Calculated properties

We ran r²SCAN on rhombohedral perovskite LaCuO3 (uniaxial [0001] strain of -1%) and found that its mean atomic volume is 11 Å³/atom. As measured, unstrained LaCuO3 (R-3c) has a volume of 11.54 Å³/atom (diffraction).

We ran PBEsol on K2NiF4-type Ba2ZrO4 (strained +3% in shear between [001] and [100]) and found that its calculated minimum vertical band gap is 3.152 eV.

We ran r²SCAN on orthorhombic CsRbMgH4 (space group Cmcm, orthorhombic) and found that its electron band mass is 0.53 mₑ.

We ran HSE06 on monoclinic Mg6Zn3HgS2Te8 (space group Cm, monoclinic) ((100) in-plane biaxial strain of +2%) and found that its calculated E_g is 1.7 eV.

When tetragonal AgAl2S4 (space group P-42m, tetragonal) ((001) in-plane biaxial strain of +1%) is calculated with r²SCAN, the density of states N(E) averaged over approximately E_F ± 0.2 eV is 0.649 states/eV per atom, the E_strained − E_unstrained is 1.328 meV per atom and the ⟨σ_∥⟩ (tension positive) is 0.850 GPa.

We ran mTASK on N2O (space group Pnma) (+2.25% shear strain between [001] and [100]) and found that its calculated minimum vertical band gap is 7.768 eV.

We ran PET-MAD-S 1.6 (machine-learned potential) on AuCu2GeTe4 (space group I-42m) and found that its frequency of the lowest Γ-point optical mode (negative values denote imaginary frequencies) is 42.12 cm-1.

We ran r²SCAN on triclinic Fe2Si8As3P5 (space group P1, triclinic) (P1 site ordering, fraction of unlike pairs = 47%) and found that its formation energy from the elements is -0.2 eV atom⁻¹.

We ran optB88-vdW on orthorhombic CClF3 (R-13) (space group Cmc21, orthorhombic) and found that its calculated minimum vertical band gap is 6.140 eV.

When ZnPbSi4N2 (space group P-6m2) (on the lattice of ZnPbGe4N2) is calculated with rVV10, the density of states N(E) averaged over approximately E_F ± 0.2 eV is 0.355 states/eV per atom.

When orthorhombic In5BiSe4 (space group Immm, orthorhombic) is calculated with r²SCAN, the Debye temperature from elastic constants is 190.3 K.

When trigonal K2ReF6 (dipotassium hexafluororhenate) (space group P-3m1, trigonal) is calculated with HSE06, the net magnetization is 0.3 μB/atom.

When Sc5Ag4Zn (space group P4/mmm) (-1.5% uniaxial strain along [110]) is calculated with r²SCAN, the calculated E_g is 0.0 eV.

We ran PBEsol on tetragonal Bi2O2Se (bismuth oxyselenide) (space group I4/mmm, tetragonal) and found that its electron band mass is 0.16 mₑ. Measurements on Bi2O2Se (I4/mmm) find an electron mass of 0.13 m_e (in the basal plane, Shubnikov-de Haas oscillations).

When rhombohedral CdSiO3 (cadmium metasilicate) (space group R-3, rhombohedral) is calculated with PBEsol, the incompressibility is 187 GPa.

We ran r²SCAN on tetragonal ZrGeO4 (zirconium orthogermanate) (space group I41/a, tetragonal) ((001) in-plane biaxial strain of -1.5%) and found that its electron band mass is 1.02 mₑ.

When orthorhombic La4HfZrO10 (space group Amm2, orthorhombic) is calculated with MACE-MPA-0 (machine-learned potential), the isotropic shear modulus μ (Hill approximation) is 29.91 GPa, the Young's modulus (Voigt–Reuss–Hill average) is 82.66 GPa, the isotropic Poisson ratio (VRH) is 0.382, the longitudinal sound velocity v_l (polycrystalline) is 5.237 km/s, the aggregate shear-wave velocity V_S is 2.290 km/s and the Debye temperature from elastic constants is 294.2 K.

We ran r²SCAN on trigonal In3BN2P2 (space group P3m1, trigonal) and found that its mean atomic volume is 17 Å³/atom.

When rhombohedral ScSb3Se6 (space group R-3m, rhombohedral) (R3m site ordering, fraction of unlike pairs = 0%) is calculated with HSE06 (remark: doubtful: it includes the strain energy of another functional's geometry), the energy relative to the R3m ordering with 17% unlike pairs is 2.748 meV per atom.

We ran PET-OMat-S (machine-learned potential) on monoclinic FeCo2Pt5 (space group Cm, monoclinic) and found that its incompressibility is 157 GPa.

We ran r²SCAN on monoclinic Ba2Fe2Rh2As3P (space group C2, monoclinic) (pressurized to 4.5 GPa) and found that its lattice parameter a is 5.558 angstrom, its cell length b is 12.46 angstrom, its c-axis lattice parameter is 5.558 angstrom, its density is 7.319 g/cm³, its ⟨d_NN⟩ is 2.490 angstrom and its mean distance d_avg of the 4 nearest atoms from the Fe site is 2.331 angstrom.

We ran PET-OMAD-S (machine-learned potential) on Hf2MoPt (space group P4/mmm) and found that its mean atomic volume is 18 Å³/atom.

We ran rVV10+SOC on tetragonal Ca2LiGe3Al4 (space group P-4m2, tetragonal) and found that its density of states N(E) averaged over approximately E_F ± 0.2 eV is 0.383 states/eV per atom.

We ran rev-vdW-DF2 on orthorhombic SiTe (silicon monotelluride) (space group Cmc21, orthorhombic) (uniaxial [001] strain of +1.5%) and found that its calculated minimum vertical band gap is 0.423 eV.

We ran WC+SOC on tetragonal In3B2P5 (space group P4/mmm, tetragonal) and found that its density of states N(E) averaged over approximately E_F ± 0.2 eV is 0.358 states/eV per atom.

We ran r²SCAN on Zn8Se3Te5 (space group P3m1) and found that its mean atomic volume is 26 Å³/atom.

When monoclinic Mg4CdZnS6 (space group P2/m, monoclinic) is calculated with r2SCAN+D4, the calculated minimum vertical band gap is 2.295 eV.

When Ga4P3F3 (space group Cm) is calculated with r²SCAN, the formation energy from the elements is -1.4 eV atom⁻¹.

When CoAgCu2 (space group Pmm2) is calculated with HSE03, the calculated E_g is 0.0 eV.

When tetragonal Fe2Co5Ni (space group I4/mmm, tetragonal) is calculated with r²SCAN, the calculated E_g is 0.0 eV.

When L12 titanium trialuminide (space group Pm-3m, cubic) (uniaxial [110] strain of -2%) is calculated with r²SCAN, the frequency of the lowest Γ-point optical mode (negative values denote imaginary frequencies) is 271.4 cm-1.

When hexagonal Ta6GaSi (space group P-6m2, hexagonal) is calculated with LDA, the formation energy from the elements is -0.1 eV atom⁻¹.